Q: What does optB88-vdW give for rock salt niobium carbide?
A: The G (polycrystalline average) is 203 GPa, the aggregate Young's modulus is 497 GPa, the Poisson's ratio (polycrystalline average) is 0.224, the elastic stiffness coefficient c11 is 659 GPa, the elastic stiffness coefficient c12 is 121 GPa and the elastic stiffness coefficient c13 is 121 GPa.
In the lab, it shows a shear modulus of 188 GPa (B1, 300 K), a Young's modulus of 580 GPa, a Poisson's ratio of 0.21 (fcc), a C11 of 620 GPa (rock salt, single crystal) and a C12 of 200 GPa (rock salt, single crystal).

Task: estimate the vdW-DF2 result for CdCs₂Ge₃S₈ [P2₁2₁2₁].
Answer: E_f -0.76 eV/atom

Q: What does PBE0 give for potassium sulfate [Pnma]?
A: The highest zone-center phonon frequency with LO-TO splitting is 1219 cm^-1.

Task: estimate the revPBE+D3 result for rock salt lead sulfide (remark: of the electrons alone, at long wavelengths).
Answer: index of refraction 4.08 and birefringence Δn 0.000
Experiment gives it a refractive index of 4.19 (at 6000 nm).

Q: What does rev-vdW-DF2 give for Bi₃CsSe₅ [Pnma]?
A: The E_f is -0.59 eV/atom.

Q: What does DFT-PBE give for NiCeC₂ [Amm2]?
A: The bulk modulus B is 140 GPa.

Task: estimate the HSE06, corrected for spin-orbit coupling result for W₅B₂₁ [P6₃/m].
Answer: E_f -0.22 eV/atom

Q: What does r2SCAN+rVV10 give for lutetium monosilicide [Cmcm]?
A: The cohesive energy (Ec) is 5.58 eV/atom.

Q: What does G0W0@r2SCAN give for B1 lithium bromide (on the r2SCAN structure)?
A: The theoretical smallest valence-to-conduction band separation at the same k-point is 7.77 eV.
In the lab, LiBr (Fm-3m) shows a band gap of 7.9 eV.

Q: What does LC-ωPBE give for perovskite praseodymium scandate (on the r2SCAN structure) (remark: 4f levels left out)?
A: The theoretical band-gap energy is 11.64 eV.
Experiment gives it a band gap of 4.74 eV.

Task: estimate the r2SCANh result for titanite-type CaSi₂O₅ [C2/c].
Answer: G (polycrystalline average) 79.1 GPa, aggregate Young's modulus 208 GPa, Poisson's ratio (polycrystalline average) 0.314, elastic stiffness coefficient c11 283 GPa, elastic stiffness coefficient c12 94.1 GPa and elastic stiffness coefficient c13 98.2 GPa

Task: estimate the DFT-r2SCAN result for quartz-type gallium arsenate.
Answer: elastic stiffness coefficient c33 99.3 GPa, elastic stiffness coefficient c44 28.5 GPa and elastic stiffness coefficient c66 16.4 GPa
In experiments on GaAsO4 (P3121), the C33 is 103.5 GPa (single crystal, Brillouin spectroscopy), the C44 is 30.7 GPa (single crystal, Brillouin spectroscopy) and the C66 is 19.2 GPa (experiment quoted from Cambon et al.).

Task: estimate the BEEF-vdW result for Y-cesium tin iodide.
Answer: E_f -1.02 eV/atom

Task: estimate the vdW-DF2 result for zinc blende cadmium selenide [F4̄3m].
Answer: G (polycrystalline average) 12.6 GPa, aggregate Young's modulus 34.1 GPa, Poisson's ratio (polycrystalline average) 0.349, elastic stiffness coefficient c11 47.4 GPa, elastic stiffness coefficient c12 32.9 GPa and elastic stiffness coefficient c13 32.9 GPa
As measured, CdSe (F-43m) has a Young's modulus of 53 GPa (film, on GaSb (211)B substrate, nanoindentation). As measured, CdSe (P63mc) has a shear modulus of 15.3 GPa and a Poisson's ratio of 0.37.

Task: estimate the vdW-DF3-opt2 result for rock salt rubidium chloride [Fm3̄m].
Answer: longitudinal wave velocity vl 3.23 km/s, shear sound velocity 1.75 km/s and ΘD 167 K
Experimentally, it has a longitudinal speed of sound of 3.094 km/s (rock salt, 300 K, Hill average from single-crystal stiffnesses, ultrasonic pulse), a transverse speed of sound of 1.65 km/s (rock salt, 300 K, Hill average of single-crystal elastic constants, resonance) and a Debye temperature of 168.8 K (NaCl structure, 0 K, from elastic constants, low-temperature limit).

Task: estimate the BLYP result for orthorhombic cesium lead bromide.
Answer: optical permittivity ε_opt 4.00

Q: What does BLYP give for EuIr2Si2 [I4/mmm] (remark: in its own antiferromagnetic order)?
A: The net magnetic moment μ is 0.00 μ_B/atom.

Task: estimate the MS2 result for claudetite (arsenic trioxide) [P2₁/c].
Answer: volume 16.7 Å³ per atom
As measured, it has a volume of 15.41 Å³/atom (diffraction).

Task: estimate the DFT-PBEsol result for Ag₂Gd [I4/mmm].
Answer: lattice parameter along the a axis 3.697 Å and unit cell dimension c 9.225 Å
In experiments on it, a = 3.728, c = 9.296 Å (MoSi2 type, X-ray diffraction).

Q: What does vdW-DF-cx give for Lu₅Si₃ [P6₃/mcm]?
A: The lattice parameter along the a axis is 8.149 Å and the unit cell dimension c is 6.062 Å.
In the lab, Lu5Si3 (P63/mcm) shows a = 8.2, c = 6.142 Å (diffraction).

Q: What does optB86b-vdW give for brucite (magnesium hydroxide) (remark: without LO-TO splitting)?
A: The highest Γ-point phonon frequency is 3664 cm^-1.
Measurements on it find a highest zone-centre phonon of 3650 cm⁻¹ (layered 1T brucite type, Raman spectroscopy).

Task: estimate the rev-vdW-DF2 result for beta-K2SO4-type barium orthosilicate.
Answer: volume 15.9 Å³ per atom
In the lab, it shows a volume of 15.84 Å³/atom (diffraction).

Task: estimate the DFT (LDA) result for alpha-magnesium bismuthide.
Answer: bulk modulus B 43 GPa
Measurements on Mg3Bi2 (P-3m1) find a bulk modulus of 37 GPa (trigonal CaAl2Si2-type, 300 K, equation of state fit to powder XRD).

Q: What does vdW-DF2 give for B2 MgY [Pm3̄m]?
A: The lattice parameter along the a axis is 3.822 Å.
In the lab, MgY (Pm-3m) shows a = 3.81 Å (diffraction).

Q: What does HSEsol give for AgSbO3 [Fd-3m]?
A: The E_f is -1.07 eV/atom.

Task: estimate the HSE06+D3 result for rock-salt CsF [Fm-3m].
Answer: εs 8.2
As measured, it has a static permittivity of 7.27 (4.2 K).

Q: What does revPBE give for SmAlO3 [Pnma] (remark: 4f levels left out)?
A: The theoretical band-gap energy is 4.92 eV.

Q: What does AM05 give for m-gallium telluride (remark: it relaxed far from the starting structure)?
A: The volume is 42.8 Å³ per atom.
Experimentally, GaTe (C2/m) has a volume of 29.94 Å³/atom (diffraction).

Q: What does DFT-PBE give for rock salt magnesium oxide?
A: The E_f is -2.68 eV/atom.
As measured, it has a formation enthalpy of -601.7 kJ/mol (298 K, Kubaschewski thermochemical tables).

Task: estimate the BEEF-vdW result for Pd [Fm-3m].
Answer: elastic stiffness coefficient c33 180 GPa, elastic stiffness coefficient c44 67.5 GPa and elastic stiffness coefficient c66 67.5 GPa
In experiments on it, the C44 is 71.73 GPa (single crystal, 300 K).

Q: What does PET-OMATPES (a learned potential that was trained on r2SCAN), at its own relaxed structure and not DFT's give for cadmium chloride [R3̄m]?
A: The volume is 26.1 Å³ per atom.
Experiment gives it a volume of 24.94 Å³/atom (diffraction).

Task: estimate the r2SCAN0 result for layered perovskite strontium orthotitanate (on the r2SCAN structure).
Answer: theoretical smallest valence-to-conduction band separation at the same k-point 4.75 eV